tetragonal WO3 in P4/nmm; DFT-HSE06; enthalpy of formation: -2.1 eV atom⁻¹; vs observed: WO3 (P21/c): formation enthalpy -201.45 kcal/mol (298 K, yellow form)
Ni2FeGe2As in Pnma; DFT-r2SCAN; enthalpy of formation: -0.2 eV atom⁻¹
VRh in Pm-3m; DFT-r2SCAN; enthalpy of formation: -0.3 eV atom⁻¹
CaSiO3 in Imma; DFT-r2SCAN; enthalpy of formation: -3.1 eV atom⁻¹; vs observed: CaSiO3 (P-1): formation enthalpy -1635 kJ/mol, or -3.389 eV/atom (298 K, Kubaschewski's thermochemical tables)
MgSi3 in P-3; DFT-r2SCAN; enthalpy of formation: 0.0 eV atom⁻¹
ScMoSbO6 in P21; r2SCAN+rVV10; enthalpy of formation: -2.5 eV atom⁻¹
Au5La3Si2 in P21/c; DFT-r2SCAN; enthalpy of formation: -0.9 eV atom⁻¹
AlGe3MoN5 in P-1; DFT-r2SCAN; enthalpy of formation: -0.5 eV atom⁻¹
Cs9(CN)2I7 in C2/m; DFT-r2SCAN; enthalpy of formation: -1.4 eV atom⁻¹
SrCaGe2O6 in Pmn21; DFT-r2SCAN; enthalpy of formation: -2.4 eV atom⁻¹
AlCdGeAs3 in Cc; r2SCAN+rVV10; enthalpy of formation: -0.3 eV atom⁻¹
Co3V5Y in P3m1; DFT-r2SCAN; enthalpy of formation: 0.0 eV atom⁻¹
SnPdFe2 in I4/mmm; DFT-r2SCAN; enthalpy of formation: -0.1 eV atom⁻¹
MoNbGaO7 in P-1; r2SCAN+rVV10; enthalpy of formation: -2.4 eV atom⁻¹
AgRuV2 in I4/mmm, spin polarization neglected; DFT-r2SCAN; enthalpy of formation: 0.2 eV atom⁻¹
NbTa2LaN6 in P21/c; r2SCAN+rVV10; enthalpy of formation: -1.4 eV atom⁻¹